Co3InSn2 (P6/mmm); r2SCAN meta-GGA; largest site-resolved magnetic moment: 1.20 μ_B; J_s: 0.00 T; abs(P(E_F)): 0.0 %; ferromagnetic stabilization energy relative to the lowest competing magnetic order: -55.2 meV per magnetic atom
La2OF4 (Cc, monoclinic); r2SCAN meta-GGA; crystallographic density D_x: 6.33 g/cm³; E_coh: 6.33 eV per atom
NdSF (P4/nmm, tetragonal); HSE06 hybrid DFT (remark: 4f levels left out); calculated smallest valence-to-conduction band separation at the same k-point: 2.07 eV; vs observed: smallest direct gap = 2.68 eV (optical)
calcium chromium osmium oxide Ca2CrOsO6 (R-3, rhombohedral); r2SCAN meta-GGA; crystallographic density D_x: 6.22 g/cm³; E_coh: 5.70 eV per atom
silver iron oxide AgFe2O4 (P2/m, monoclinic); r2SCAN meta-GGA; largest site-resolved magnetic moment: 3.90 μ_B; J_s: 0.91 T
copper zinc aluminum selenide CuZn2AlSe4 (I-42m, tetragonal); HSE06 hybrid DFT; formation enthalpy: -0.84 eV per atom
Mg3CuAu2In3 (P-62m); r2SCAN meta-GGA; cell volume per atom: 19.2 Å^3/atom
cesium potassium vanadium chloride CsKV2Cl6 (P6_3/mmc, hexagonal); r2SCAN+rVV10; formation enthalpy: -2.02 eV per atom
BaCuVS4 (Ama2); DFT (PBE); formation enthalpy: -1.16 eV per atom
intermetallic LiPd2Cd (Fm-3m, cubic); r2SCAN meta-GGA; formation enthalpy: -0.46 eV per atom
1T-TiSe2; r2SCAN+D4; net spin moment: 0.00 Bohr magnetons per atom
cesium lanthanum iodide CsLa2I5 (I4/mcm, tetragonal); r2SCAN+rVV10; cell volume per atom: 39.4 Å^3/atom